DFT results

1. orthorhombic Mg2PoTe (Pbam): r²SCAN+rVV10 volume 35 Å³ per atom
2. monoclinic Mn2CoO6 (C2/m): r²SCAN+U volume 9 Å³ per atom
3. tetragonal AlV5B2 (I4/mcm): r²SCAN volume 12 Å³ per atom
4. cubic VK3S4 (I-43m): r²SCAN volume 28 Å³ per atom; vs lab value: VK3S4 (Pnma): volume 27.56 Å³/atom (diffraction)
5. tetragonal Be2TiGe (I4/mmm): r²SCAN volume 12 Å³ per atom
6. orthorhombic NiDy2BaO5 (Immm): r²SCAN+U volume 14 Å³ per atom; vs lab value: volume 13.75 Å³/atom (diffraction)
7. orthorhombic AlNi2NaO6 (Cmcm): r²SCAN+rVV10 volume 11 Å³ per atom
8. orthorhombic MnSiB (Cmcm), treated as non-magnetic: GGA-PBE volume 9 Å³ per atom
9. LiCuSi (Immm): r²SCAN volume 13 Å³ per atom
10. Au5Hg2P6 (C2/m): r²SCAN+rVV10 volume 20 Å³ per atom
11. orthorhombic GaCd3Sb3 (C2221): r²SCAN+rVV10 volume 29 Å³ per atom
12. Mn2CoCuSb2 (P-4m2): r²SCAN volume 17 Å³ per atom
13. orthorhombic Ir2Os3Ta3Zr2 (Immm): GGA-PBE volume 17 Å³ per atom
14. Re2BeSi3 (P4mm): r²SCAN volume 12 Å³ per atom
15. hexagonal SbBr3Cl2 (P63/mmc): r²SCAN+D4 volume 35 Å³ per atom
16. cubic InPtIrLu (F-43m): r²SCAN volume 18 Å³ per atom
17. trigonal Lu2O2Se (P-3m1): r²SCAN volume 16 Å³ per atom
18. rhombohedral GaLuO3 (R-3): r²SCAN volume 12 Å³ per atom
19. CaMn4Al8 (I4/mmm): r²SCAN volume 16 Å³ per atom
20. rhombohedral Pb2Hf3C2 (R-3m), treated as non-magnetic: r²SCAN volume 19 Å³ per atom
21. orthorhombic CuSi2O5 (Imma): r²SCAN volume 19 Å³ per atom
22. orthorhombic YBa2F7 (Immm): r²SCAN volume 16 Å³ per atom
23. cubic HfTl2F6 (Fm-3m): r²SCAN+rVV10 volume 18 Å³ per atom
24. hexagonal Cr3MnN4 (P-6m2), treated as non-magnetic: GGA-PBE volume 8 Å³ per atom
25. orthorhombic KBOS (Ima2): r²SCAN+rVV10 volume 21 Å³ per atom
26. orthorhombic Cr2TeSeBr (Pnma): r²SCAN volume 24 Å³ per atom
27. monoclinic SrRaAt4 (P21/m): r²SCAN+rVV10 volume 45 Å³ per atom
28. ScSi2O4(OH)3 (P1): r²SCAN+rVV10 volume 12 Å³ per atom
29. orthorhombic ZrFeOF5 (Cmcm): GGA-PBE volume 17 Å³ per atom
30. CaYMn2O6 (Pmn21): r²SCAN+U volume 11 Å³ per atom
31. orthorhombic Ta2LaKO7 (Amm2): r²SCAN volume 15 Å³ per atom
32. tetragonal CrBaO3 (I4/mcm): r²SCAN volume 12 Å³ per atom